{"compound": "triclinic Hg3GeS4", "space_group": "P1", "method": "r²SCAN+D3(BJ)", "remark": "without LO-TO splitting", "top optical phonon [cm⁻¹]": 398}
{"compound": "orthorhombic Pt2SrBaGe6", "space_group": "Amm2", "method": "PET-MAD-S 1.6 (machine-learned potential)", "remark": "without LO-TO splitting", "top optical phonon [cm⁻¹]": 216}
{"compound": "tetragonal Sn3PtBa", "space_group": "I4mm", "method": "r²SCAN", "remark": "without LO-TO splitting", "top optical phonon [cm⁻¹]": 167}
{"compound": "tetragonal AlInZr2C", "space_group": "P4/mmm", "method": "GGA-PBEsol", "remark": "without LO-TO splitting", "top optical phonon [cm⁻¹]": 705}
{"compound": "monoclinic Sr2SeS2", "space_group": "C2/m", "method": "PET-MAD-S 1.6 (machine-learned potential)", "remark": "without LO-TO splitting", "top optical phonon [cm⁻¹]": 242}
{"compound": "monoclinic CaSrGe2Se4", "space_group": "P2/m", "method": "r²SCAN", "remark": "without LO-TO splitting", "top optical phonon [cm⁻¹]": 206}
{"compound": "YInS2", "space_group": "R-3m", "method": "GGA-PBEsol", "remark": "without LO-TO splitting", "top optical phonon [cm⁻¹]": 260}
{"compound": "rhombohedral CuIr3Sr2", "space_group": "R-3m", "method": "GGA-PBEsol", "remark": "without LO-TO splitting", "top optical phonon [cm⁻¹]": 202}
{"compound": "anti-CdI2-type Ti2O", "space_group": "P-3m1", "system": "+2% uniaxial strain along [1-100], other dimensions held", "method": "GGA-PBEsol", "remark": "without LO-TO splitting", "top optical phonon [cm⁻¹]": 492}
{"compound": "BeCd4Se3Te2", "space_group": "Imm2", "method": "GGA-PBEsol", "remark": "without LO-TO splitting", "top optical phonon [cm⁻¹]": 435}
{"compound": "tetragonal Ga2AgLiTe4", "space_group": "I-4", "method": "MACE-MPA-0 (machine-learned potential)", "remark": "without LO-TO splitting", "top optical phonon [cm⁻¹]": 307}
{"compound": "monoclinic bismuth iron oxide (BiFeO3)", "space_group": "Pm", "method": "r²SCAN", "remark": "not the ground state; without LO-TO splitting", "top optical phonon [cm⁻¹]": 651, "measured": "BiFeO3 (R3c): highest zone-centre phonon = 598.84 cm⁻¹ (E mode, highest Raman-active mode)"}
{"compound": "monoclinic Bi2Ag2RbK3", "space_group": "Pm", "method": "PET-OMat-S+D3(BJ) (machine-learned potential)", "remark": "without LO-TO splitting", "top optical phonon [cm⁻¹]": 164}
{"compound": "Hf3BN2", "space_group": "Immm", "system": "-1.5% biaxial strain in the (001) plane", "method": "r²SCAN", "remark": "without LO-TO splitting", "top optical phonon [cm⁻¹]": 689}
{"compound": "tetragonal Ga3BP4", "space_group": "P-4m2", "system": "biaxial ε∥ = +2.25%, (001) plane", "method": "GFN1-xTB (tight binding)", "remark": "without LO-TO splitting", "top optical phonon [cm⁻¹]": 565}
{"compound": "tetragonal TiSc2SiC", "space_group": "P4/mmm", "method": "GGA-PBEsol", "remark": "without LO-TO splitting", "top optical phonon [cm⁻¹]": 641}
{"compound": "monoclinic bismuth(III) bromide (BiBr3)", "space_group": "C2/m", "method": "rVV10", "remark": "without LO-TO splitting", "top optical phonon [cm⁻¹]": 158}
{"compound": "monoclinic Hg2CdS2Se", "space_group": "C2", "method": "PET-OMat-S+D3(BJ) (machine-learned potential)", "remark": "without LO-TO splitting", "top optical phonon [cm⁻¹]": 318}
{"compound": "tetragonal RhW", "space_group": "P4/nmm", "method": "GGA-PBEsol", "remark": "without LO-TO splitting", "top optical phonon [cm⁻¹]": 236}
{"compound": "orthorhombic Ga2InZn3Pd3Rh3", "space_group": "Cmm2", "system": "P = 4 GPa", "method": "MACE-MPA-0 (machine-learned potential)", "remark": "without LO-TO splitting", "top optical phonon [cm⁻¹]": 228}
{"compound": "Hg5Se4Te", "space_group": "R3m", "system": "+1.2% uniaxial strain along [0001]", "method": "Stillinger-Weber (force field)", "remark": "without LO-TO splitting", "top optical phonon [cm⁻¹]": 212}
{"compound": "rhombohedral HgCd2Mg2Te5", "space_group": "R3m", "system": "biaxial ε∥ = -1.2%, (0001) plane", "method": "HSE", "remark": "without LO-TO splitting", "top optical phonon [cm⁻¹]": 278}
{"compound": "rhombohedral Co2IrLa", "space_group": "R-3m", "system": "fixed LaFeCo2 cell", "method": "GGA-PBEsol", "remark": "without LO-TO splitting", "top optical phonon [cm⁻¹]": 290}
{"compound": "orthorhombic strontium dioxide (SrO2)", "space_group": "Cmcm", "system": "ε_[100] = -1%, uniaxial", "method": "r²SCAN+D4", "remark": "without LO-TO splitting", "top optical phonon [cm⁻¹]": 886, "measured": "unstrained SrO2 (I4/mmm): highest zone-centre phonon = 865 cm⁻¹ (powder, Raman)"}